MACE-MPA-0 (machine-learned potential) gives Li$_{3}$Cl$_{2}$Br (#187) (remark: doubtful: the cell is unstable against strain in DFT) a second-order elastic constant C$_{11}$ of 59.48 GPa, a second-order elastic constant C$_{12}$ of 29.89 GPa, a second-order elastic constant C$_{13}$ of 9.05 GPa, a second-order elastic constant C$_{33}$ of 82.42 GPa and a second-order elastic constant C$_{44}$ of -272.9 GPa.
HSE06@PBE gives InGa3Al2P6 (P3m1) a computed direct band gap of 2.057 eV.
WC predicts that CO2 (P6222) has an electron band mass of 1.15 m_0.
LDA predicts that Cd2Al (I4/mmm) has a volume of 19 Å3/atom.
PBE0@PBE gives GaAl$_{3}$O$_{6}$ (#148) (biaxially strained by +1% in the (0001) plane) a computed direct band gap of 6.780 eV. In experiments on GaAl3O6 (alloy, R-3c), the band gap is 7.88 eV (film, XPS energy-loss onset).
r2SCAN gives zinc-blende SiSn a calculated density of 4.475 g/cm³, an average nearest-neighbour interatomic distance of 2.606 Å, an a-axis length of 6.017 Å and a minimum nearest-neighbour distance for Sn of 2.606 Å.
PBE predicts that CuPt-ordered InGaSb$_{2}$ (#160) (+2% uniaxial deformation along [0001], cell otherwise fixed) has a computed E$_{gap}$ of 0.0 eV. Experiment gives unstrained Ga0.5In0.5Sb (alloy, F-43m) a band gap of 0.34 eV.
PBEsol gives Fe$_{3}$PtNi$_{8}$ (#47) (biaxially strained by +3% in the (100) plane) a computed E$_{gap}$ of 0.0 eV.
BLYP predicts that nickel(II) oxide (#166) has a total magnetic moment per atom of 0.0 μB/atom.
PET-MAD-S 1.6 (machine-learned potential) gives Sc$_{3}$GaN$_{4}$ (#139) a bulk modulus B of 200 GPa.
MEAM (force field) predicts that Fe$_{4}$CoNi (#6) has a min. optical phonon freq. at Γ (imag. as negative) of 71.65 cm-1.
GFN1-xTB (tight binding) gives boron arsenide (#194) a volume of 17 Å3/atom. As measured, BAs (F-43m) has a volume of 13.63 Å³/atom (diffraction).
PBE predicts that MoRu (R-3m) has an E$_{f}$ of 0.1 eV/atom.
PBEsol gives MnFe$_{2}$Al (#139) (biaxially strained by +0.75% in the (100) plane) a volume of 11 Å3/atom.
AM05 predicts that θ-aluminum oxide ([010], [100] shear strain component = +3%) has a directional harmonic mean hole mass ⟨1/m$_{h}$*⟩⁻¹ of 3.810 m_0, a strain energy of 3.063 meV atom⁻¹ and a τ$_{shear}$ of 3.446 GPa.
r2SCAN predicts that a two-dimensional (2D) nanosheet of MoReS$_{4}$ has a workfunction of 4.6 eV.
MACE-MPA-0 (machine-learned potential) gives V$_{13}$Co$_{3}$ (#123) a bulk modulus B of 204 GPa.
r2SCAN gives a two-dimensional (2D) nanosheet of titanium tribromide a VBM depth below vacuum of 5.5 eV.
PBE gives K$_{2}$TaNbO$_{6}$ (#6) (biaxially strained by -1.5% in the (001) plane) a computed direct band gap of 2.436 eV.
PBEsol+D3(BJ) gives epsilon-Ag3Sn (Pmmn) a D(E) averaged from about 0.2 eV below to about 0.2 eV above E$_{F}$ of 0.290 states/eV per atom.
PET-OMAD-S (machine-learned potential) predicts that Nb$_{3}$W$_{3}$Al$_{2}$ (#155) has a volume of 16 Å3/atom.
LDA predicts that YTiO$_{3}$ (#161) has a min. optical phonon freq. at Γ (imag. as negative) of 162.8 cm-1.
PET-MAD-S 1.6 (machine-learned potential) predicts that AuInSe$_{2}$ (#156) has a volume of 28 Å3/atom.
MACE-MPA-0+D3(BJ) (machine-learned potential) predicts that AgH$_{4}$YO$_{4}$ (#10) (remark: without LO-TO splitting) has an ω$_{max}$(Γ) of 3729 cm-1.